- rhombohedral AlTl2NaF6 (#166): r2SCAN calculated E_gap 5.21 eV
- orthorhombic tristrontium diarsenide (#62): HSE06 calculated E_gap 1.42 eV
- cubic GaIrVLi (#216): r2SCAN calculated E_gap 0.36 eV
- monoclinic In3TbPm2Se6 (#12): HSE06 (remark: 4f levels left out) calculated E_gap 1.01 eV
- monoclinic C15H11N3O3 (#9): HSE06 calculated E_gap 2.71 eV
- orthorhombic MgCuO2 (#65): HSE06 calculated E_gap 0.00 eV
- Ba2Au7Ga (P-4m2): HSE06 calculated E_gap 0.00 eV
- orthorhombic ScCdCsO3 (#63): HSE06 calculated E_gap 3.99 eV
- PbCl2-type barium dibromide: HSE06 calculated E_gap 5.34 eV
- trigonal RbScSe2O8 (#147): HSE06 calculated E_gap 6.27 eV
- tetragonal PdPr2BaO5 (#127): HSE06 (remark: 4f levels left out) calculated E_gap 4.12 eV
- tetragonal SnPd2LaP (#129): HSE06 calculated E_gap 0.00 eV
- monoclinic PtPdK4As2 (#12): HSE06 calculated E_gap 0.00 eV
- hexagonal Nb4GeC2Sb (#187): r2SCAN calculated E_gap 0.00 eV
- monoclinic disodium disilicate (#14): r2SCAN calculated E_gap 5.21 eV
- monoclinic CoBaF4 (#9): GW (G0W0 from r2SCAN) calculated E_gap 5.80 eV
- orthorhombic BaRbAs (#62): HSE06 calculated E_gap 1.66 eV
- monoclinic diyttrium trisulfide (#15): HSE06 calculated E_gap 2.67 eV; vs experiment: Y2S3 (monoclinic, P21/m): band gap = 2.58 eV
- orthorhombic PaMgSr2S5 (#36): HSE06 calculated E_gap 1.80 eV
- monoclinic Cs2Ca2P6O18·2H2O (#14): HSE06 calculated E_gap 7.23 eV
- monoclinic AuSr (#11): r2SCAN calculated E_gap 0.00 eV
- rhombohedral ordered Cs0.5K0.375Na0.125Br (#166): HSE06 calculated E_gap 5.41 eV
- rhombohedral rubidium beryllium borate fluoride (#167): HSE06 calculated E_gap 7.93 eV; vs experiment: RbBe2(BO3)F2 (R32): optical gap = 7.75 eV (UV absorption edge)
- orthorhombic CrMgRbF6 (#74): HSE06 calculated E_gap 5.13 eV
- monoclinic C12H10Cl3NO3S (#11): r2SCAN+rVV10 calculated E_gap 4.03 eV
- orthorhombic CdV2O9P2 (#62): HSE06 calculated E_gap 2.61 eV
- Cs2(O2)Cl (C2/m): HSE06 calculated E_gap 2.52 eV
- orthorhombic trisodium nitride (#62): HSE06 calculated E_gap 0.00 eV
- rhombohedral CdK2Rb2Sb2 (#166): HSE06 calculated E_gap 1.34 eV
- orthorhombic Zn2MgS3 (#44): HSE06 calculated E_gap 3.70 eV
- rhombohedral SnIn2SrO6 (#148): HSE06 calculated E_gap 3.91 eV
- RbFeBr3 (C2/c): r2SCAN+U+rVV10 calculated E_gap 3.14 eV